Calculated properties

Calculations on CoNi7Si4 [P-3m1] (at 20 GPa) with GGA-PBE yield a computed bandgap of 0.00 eV.
With DFT-LDA, we obtain for ZrMoN2 [Pmm2] (remark: doubtful: it includes the strain energy of another functional's geometry) a heat of formation of -1.61 eV/atom.
Calculations on trigonal Te with CHGNet 0.3.0+D3(BJ) (machine-learned potential) yield a cell volume per atom of 33.6 Å^3/atom. Experiment gives Te (P3121) a volume of 33.77 Å³/atom (diffraction).
With GGA-PBEsol, we obtain for WTiO4 [Cmmm] an a-axis length of 6.621 angstrom, a b lattice parameter of 6.851 angstrom, a length of lattice vector c of 2.835 angstrom, a volumetric mass density of 7.637 g/cm^3, an average nearest-neighbor distance ⟨d_NN⟩ of 1.969 angstrom and a shortest W nearest-neighbour distance of 1.953 angstrom.
Calculations on SnPtS4 [P2/m] (+2% biaxial strain in the (100) plane, other dimensions held) with GW (G₀W₀@PBE) yield a computed bandgap of 1.48 eV.
With GGA-PBE, we obtain for NaLiBi2O6 [R3] a heat of formation of -1.19 eV/atom.
With DFT-LDA, we obtain for TiWPtAl [P4mm] a computed bandgap of 0.00 eV.
Calculations on W2FeB2 [P4/mbm] with GGA-PBE yield a cell volume per atom of 10.6 Å^3/atom.
With rev-vdW-DF2, we obtain for cooperite (PtS) (-1.5% biaxial strain in the (100) plane) a cell volume per atom of 18.5 Å^3/atom. Experiment gives unstrained PtS (P42/mmc) a volume of 18.36 Å³/atom (diffraction).
Calculations on HfTi2CN2 [P3m1] with r²SCAN yield a cell volume per atom of 10.5 Å^3/atom.
Calculations on Ca2NCl [P-3m1] with PBE+D3(BJ) yield a heat of formation of -1.69 eV/atom.
With HSE, we obtain for Au2ZnSnTe4 [I-42m] a computed bandgap of 0.00 eV.